Simulation summary

HSEsol gives MgZn3S4 (P-43m) (remark: without LO-TO splitting) a highest zone-center phonon frequency of 369 cm⁻¹.

DFT (r2SCAN) gives Pt2Al (Pmma) a formation energy of -0.91 eV per atom. As measured, it has a formation enthalpy of -264 kJ/mol, or -0.9121 eV/atom (quoted from the de Boer 1988 and Pretorius 1991 compilations).

r2SCAN+rVV10 gives the (01-15) Y3N2 surface (R-3m) a work function of 2.65 eV.

DFT (r2SCAN) predicts that Mg8ZnN6 (P63/mcm) has a lattice thermal conductivity along a at 300 K by the Boltzmann equation in r2SCAN of 5.91 W/(m K), a lattice thermal conductivity along b at 300 K by the Boltzmann equation in r2SCAN of 5.91 W/(m K), a lattice thermal conductivity along c at 300 K by the Boltzmann equation in r2SCAN of 8.42 W/(m K), a free path beyond which half of the heat is carried at 300 K by the Boltzmann equation in r2SCAN of 39.8 nm, a mean lattice thermal conductivity with one isotope of each element at 300 K by the Boltzmann equation in r2SCAN of 6.91 W/(m K) and a share of the heat-carrying phonons' scattering that is by four-phonon collisions at 300 K by the Boltzmann equation in r2SCAN of 4.1 %.

DFT (r2SCAN) predicts that the (101) surface of chalcopyrite AgGaSe2 (I-42d) has a surface energy of 0.36 J/m².

r2SCAN, harmonic gives TiPN3 (C2/c) a lowest optical phonon at Γ (negative if imaginary) by r2SCAN of -65 cm⁻¹, a highest phonon at Γ without the LO shift by r2SCAN of 1022 cm⁻¹, a lowest phonon among the waves that double the cell (negative if imaginary) by r2SCAN of -74 cm⁻¹, a most imaginary phonon (negative, or 0 if there is none) by r2SCAN of -74 cm⁻¹ and a top of the phonon spectrum by r2SCAN of 1096 cm⁻¹.

DFT (r2SCAN) gives LaMg2Ga4 (Immm) a volume of 21.9 Å³ per atom.

Boltzmann equation in r2SCAN, with Te's mass set to 32.1 gives Al2SiTe (I-42d) (temperature: 300, mass of: Te, mass: 32.1) a share of the lattice thermal conductivity that is tunnelling between modes at 300 K by the Boltzmann equation in r2SCAN, with one element's mass changed of 1.18 %, a share of the heat-carrying phonons' scattering that is by four-phonon collisions at 300 K by the Boltzmann equation in r2SCAN, with one element's mass changed of 9.6 %, a free path beyond which half of the heat is carried at 300 K by the Boltzmann equation in r2SCAN, with one element's mass changed of 154.0 nm, a lattice thermal conductivity along a at 300 K by the Boltzmann equation in r2SCAN, with one element's mass changed of 25.76 W/(m K), a lattice thermal conductivity along b at 300 K by the Boltzmann equation in r2SCAN, with one element's mass changed of 25.76 W/(m K) and a lattice thermal conductivity along c at 300 K by the Boltzmann equation in r2SCAN, with one element's mass changed of 25.62 W/(m K).